First-principles data

With LDA, we obtain for Cs4SnS4 (space group P-43m) (remark: without LO-TO splitting) a top zone-centre optical mode of 331 cm^-1.
With PBE+D3(BJ), we obtain for CuPt-ordered In$_2$PAs (ε_[0001] = -0.5%, uniaxial) a mean atomic volume of 27.2 Å^3/atom.
With PBE+D3(BJ), we obtain for the niobium titanium selenide NbTi$_2$Se$_6$ (space group No. 12) a formation enthalpy of -1.02 eV atom⁻¹.
Calculations on chalcopyrite ZnSiP2 (space group I-42d) with PBE yield a calculated E$_{gap}$ of 1.36 eV. When it is measured, the band gap is 2.07 eV (chalcopyrite, 298 K, pseudodirect, possibly indirect).
Calculations on the indium gallium antimonide In$_3$GaSb$_4$ (space group No. 215) with PBEsol yield a mean atomic volume of 33.0 Å^3/atom.
With PBE, we obtain for ZnCdSeTe (space group No. 156) ((11$\bar{2}$0)-plane biaxial strain: +2.25%) a (11$\bar{2}$0) out-of-plane strain of -1.762 %.
Calculations on K3CoF6 (space group Fm-3m) (+1.5% biaxial strain in the (001) plane) with MACE-MPA-0 (machine-learned potential) yield a strain energy of 1.554 meV atom⁻¹ and an average in-plane stress (σ$_{xx}$ + σ$_{yy}$)/2 (tensile > 0) of 0.873 GPa.
Calculations on GaB$_2$N$_2$P (space group No. 156) (cell parameters taken from AlB$_2$N$_2$P) with r²SCAN yield a C$_{13}$ of 104.5 GPa, a C$_{33}$ of 604.1 GPa, a C$_{44}$ of 139.7 GPa, a Poisson's ratio (Voigt–Reuss–Hill average) of 0.264, a polycrystalline longitudinal sound velocity of 9.810 km s⁻¹ and a S-wave velocity of the polycrystalline material of 5.557 km s⁻¹.
With PBE, we obtain for the lithium nickel niobium oxide Li$_3$Ni$_4$NbO$_8$ (space group No. 12) (spin polarization neglected) a mean atomic volume of 9.7 Å^3/atom.
With rev-vdW-DF2, we obtain for Lu$_2$AgTl intermetallic (space group No. 225) (6 GPa) (remark: doubtful: the pseudopotential, basis or grid may have caused an error; without LO-TO splitting) a top zone-centre optical mode of 110 cm^-1.
Calculations on HfSi$_5$Ge$_6$ (space group No. 8) with r²SCAN yield a mean Hf-site bond distance (CN = 4) of 2.678 Å.
Calculations on the potassium lanthanum iodide K$_3$LaI$_6$ (space group No. 225) (cell parameters taken from K$_3$LaBr$_6$) with PBEsol yield an electron band mass of 0.56 m₀.
With r²SCAN, we obtain for Er$_2$Si$_2$O$_7$ (erbium disilicate) (space group No. 12) a calculated E$_{gap}$ of 3.03 eV.
Calculations on HfWO5 (space group I4mm) with PBE (remark: doubtful) yield an electron band mass of 0.43 m₀.
Calculations on InAl3N4 (space group Pm) with PBEsol yield a formation enthalpy of -1.23 eV atom⁻¹.
With SCAN, we obtain for SnSeTe (space group No. 156) (ε_[1$\bar{1}$00] = -2.25%, uniaxial) a DOS within ~0.2 eV of E$_F$ of 0.458 states/eV per atom and a mean Fermi velocity ⟨v$_F$⟩ of 6.737 10⁵ m/s.
With PBEsol, we obtain for D0a Ni$_3$Nb ((010)-plane biaxial strain: +2.4%) a DOS within ~0.2 eV of E$_F$ of 0.654 states/eV per atom, a strain energy of 16.93 meV atom⁻¹ and an average in-plane stress (σ$_{xx}$ + σ$_{yy}$)/2 (tensile > 0) of 9.630 GPa.
Calculations on Au$_3$CuSn$_4$ intermetallic (space group No. 10) ((010)-plane biaxial strain: -2.4%) with r²SCAN yield a calculated E$_{gap}$ of 0.00 eV.
Calculations on Ga4Al3As7 (space group Cm) with MACE-MPA-0 (machine-learned potential) yield a min. optical phonon freq. at Γ (imag. as negative) of 63.36 cm^-1.
With r²SCAN, we obtain for CABB double perovskite a m$_h$* (harmonic average over directions) of 0.391 m₀.
Calculations on HfSi$_2$N$_4$ (space group No. 6) with MACE-MPA-0 (machine-learned potential) yield a mean atomic volume of 12.4 Å^3/atom.
Calculations on the hafnium zirconium titanium silicide HfZr$_4$Ti$_3$Si$_8$ (space group No. 6) ((001)-plane biaxial strain: -1.5%) with PET-MAD-S 1.6 (machine-learned potential) yield a mean atomic volume of 16.2 Å^3/atom.
Calculations on Sr$_2$MgWO$_6$ (strontium magnesium tungstate) (space group No. 87) ((001)-plane biaxial strain: +2%) with PBE yield a min. optical phonon freq. at Γ (imag. as negative) of -67.09 cm^-1.
With PBEsol, we obtain for BaSrTi$_2$O$_6$ (BST50) (space group No. 38) (4 GPa) a calculated E$_{gap}$ of 1.88 eV. Measurements on BaSrTi2O6 (alloy, Pm-3m) find a band gap of 3.46 eV (film, optical absorption edge).